## TiNbMo2 in Imm2, No. 44
WC results
N(E) within ~0.2 eV of E_F: 0.836 states/eV per atom

## LaLuS3 in C2/m, No. 12
MACE-MPA-0 (machine-learned potential) results
average volume per atom: 24.8 Å³ per atom

## SrTiO3 in P6_3/mmc, No. 194, -1% uniaxial strain along [1-100]
r²SCAN results
avg. transverse strain ε_T: 0.269 %

## TiSiO4 in Cmmm, No. 65, on the lattice of SnSiO4
WC results
hole eff. mass (directional harmonic avg.): 1.706 mₑ

## wurtzite AlAs in P63mc
GFN1-xTB (tight binding) results
remark: without LO-TO splitting
highest phonon wavenumber at q = 0 (without LO–TO splitting): 343 cm-1
experiment: AlAs (zinc blende, F-43m): highest zone-centre phonon 363 cm⁻¹ (Raman)

## Pt2NiAg2Cu7 in Pmmm, No. 47, at 8 GPa
GGA-PBEsol results
average volume per atom: 12.3 Å³ per atom

## BiAsSe2Te, two-dimensional crystal, -2% biaxial strain in its plane
GGA-PBE results
remark: doubtful
hole eff. mass (directional harmonic avg.): 0.629 mₑ

## SbAl2PAs2 in Imm2
SCAN results
remark: doubtful: it includes the strain energy of another functional's geometry
heat of formation: -0.19 eV atom⁻¹

## MoSi2-type Au2Al, -2% uniaxial strain along [001]
GGA-PBEsol results
average volume per atom: 16.1 Å³ per atom

## rock-salt BaTe in Fm-3m
rSCAN results
polycrystalline shear modulus in the Voigt-Reuss-Hill approximation: 18.03 GPa
E_Hill: 45.11 GPa
C11: 72.14 GPa
C12: 9.17 GPa
C44: 12.20 GPa

## HfTaSi2 in Pmmm, No. 47
DFT-LDA results
N(E) within ~0.2 eV of E_F: 0.504 states/eV per atom
average band velocity magnitude at E_F: 5.953 10⁵ m/s

## phenacite-type Ge3N4, +2% uniaxial strain along [0001]
GGA-PBE results
avg. transverse strain ε_T: -0.391 %

## RbMg2AsSe in I-4m2
PET-OMAD-S+D3(BJ) (machine-learned potential) results
remark: without LO-TO splitting
highest phonon wavenumber at q = 0 (without LO–TO splitting): 328 cm-1

## HfRu2VO8 in P-4m2
PET-OMat-S (machine-learned potential) results
remark: without LO-TO splitting
highest phonon wavenumber at q = 0 (without LO–TO splitting): 650 cm-1

## SrAl2HfO6 in Imm2, No. 44, -3% uniaxial strain along [100]
GGA-PBE results
maximum distance from Sr to its first-shell neighbors: 2.497 angstrom
avg. transverse strain ε_T: 0.679 %

## rock-salt InP in Fm-3m
GGA-PBEsol results
mass per unit volume: 5.954 g cm⁻³
mean nearest-neighbor separation: 2.729 angstrom
cell length a: 5.459 angstrom
average P-site bond length (6 nearest neighbors): 2.729 angstrom
experiment: InP (zincblende, F-43m): density 4810 kg/m³ (298 K)